DFT results

Compound; Space group; Theory; Mean atomic volume [Å^3/atom]; lab value
MnCdTe2; No. 26; r2SCAN+rVV10; 32.7; -
SnPtGd; No. 216; DFT (r2SCAN); 24.6; -
LuCN2Cl; No. 69; DFT-PBE; 20.1; -
Yb2Pt2Br; R-3m; DFT (r2SCAN); 25.6; -
Na2KSb; No. 225; DFT (r2SCAN); 28.7; -
LiFe6PdN2; P4/mmm; DFT (r2SCAN); 11.1; -
NbMnAsO2; No. 40; DFT (r2SCAN); 15.4; -
Nb2CaO4; No. 58; DFT (r2SCAN); 12.6; Nb2CaO4 (Pbcm): volume 12.55 Å³/atom (diffraction)
CrO2; No. 59; DFT-PBE; 12.3; CrO2 (P42/mnm): volume 9.50 Å³/atom (diffraction)
Cu3Mn2O6; P-1; r2SCAN+rVV10; 9.8; -
Nd2N; No. 166; optB86b-vdW; 23.8; -
CaRe2O6; P21/c; DFT (r2SCAN); 11.8; -